First-principles data

crystal; space group; system; lab value; functional; remark; result
tetragonal Ag3Y4Zn; P4/mmm; +2% (001) biaxial strain; -; GGA-PBEsol; -; "density of states within about 0.2 eV of the Fermi level 0.727 states/eV per atom; energy relative to the unstrained cell 4.699 meV/atom; mean in-plane stress, positive in tension 1.892 GPa"
hexagonal CoIn2; P6222; P = 7.5 GPa; -; HSE; -; calculated band gap 0.0 eV
tetragonal MgN4SiY2; I-42m; -; -; WC; -; hole mass (harmonic mean over directions) 1.500 m_e
tetragonal Fe6Ga2N; P4/mmm; +2.4% (001) biaxial strain; -; r²SCAN; -; magnetic moment 1.7 μB/atom
orthorhombic Ir5Ni; Cmmm; +1% (001) biaxial strain; -; r²SCAN; -; "longest distance from Ir to its first shell of neighbours 2.781 Å; strain normal to the (001) plane -0.976 %"
tetragonal AuCoTi4; P4/mmm; -; -; r²SCAN; -; magnetic moment 0.1 μB/atom
RaMnTeO6; P312; -; -; AK13; -; "hole mass (harmonic mean over directions) 2.986 m_e; largest spin moment on one atom 2.941 μB"
monoclinic Mg4O5Sr; C2/m; +1.5% (001) biaxial strain; -; r²SCAN; -; electron effective mass 0.37 m_e
Ga2B2As3Sb; P3m1; -; -; HSE; -; volume 19 Å³/atom
orthorhombic Bi3CdCsMg3; Pmm2; -; -; WC; -; hole mass (harmonic mean over directions) 0.174 m_e
Cs3H2F; Cmcm; -; -; PET-MAD-S 1.6 (machine-learned potential); -; volume 30 Å³/atom
BiO2; C2/c; +3% biaxial strain in the (100) plane, other dimensions held; unstrained BiO2 (C2/c): band gap = 2.0 eV (powder); HSE; -; "calculated smallest direct gap 2.373 eV; mean in-plane stress, positive in tension 5.680 GPa"
tetragonal AlV2; I4/mmm; -; -; SOGGA; without LO-TO splitting; highest zone-center phonon 360 cm-1
monoclinic C18F12; C2/c; -; -; rVV10; -; lowest optical phonon at the zone centre (negative if imaginary) 10.32 cm⁻¹
orthorhombic Mo3Se6Te2Ti; Imm2; P = 8 GPa; -; r2SCAN+D3(BJ); -; "lattice constant a 3.306 Å; lattice constant b 24.51 Å; lattice constant c 5.762 Å; density 7.573 g/cm³; mean distance to the nearest neighbour 2.527 Å; shortest distance from Ti to its first shell of neighbours 2.494 Å"
orthorhombic Ag2AlCaSe4; I222; in the unit cell of BaAg2AlSe4; -; r²SCAN; -; density of states within about 0.2 eV of the Fermi level 0.334 states/eV per atom
rhombohedral Be2MgS5Zn2; R3m; -; -; SevenNet-l3i5 (machine-learned potential); -; formation energy -1.0 eV/atom
hexagonal arsenic monosulfide (AsS); P63/mmc; P = 4.5 GPa; -; rev-vdW-DF2; -; "density of states within about 0.2 eV of the Fermi level 0.454 states/eV per atom; enthalpy relative to the C2/c structure 240.1 meV/atom"
In3GaSe4; P3m1; -1.6% uniaxial strain along [11-20]; -; rev-vdW-DF2; -; calculated smallest direct gap 0.231 eV
triclinic AuKO8S2; P-1; -; -; r²SCAN; -; calculated band gap 2.2 eV
Eu2SnSeTe2; Immm; -; -; PET-OMat-S (machine-learned potential); -; volume 33 Å³/atom
trigonal HfNbS2Te2; P3m1; -; -; SevenNet-0 (machine-learned potential); doubtful: it includes the strain energy of another functional's geometry; formation energy -1.0 eV/atom
orthorhombic Nb4Pt3Rh; Pmmm; -; -; HSE; -; formation energy -0.7 eV/atom
SrScIr2Ga2; P-3m1; -; -; r2SCAN+rVV10; -; density of states within about 0.2 eV of the Fermi level 0.307 states/eV per atom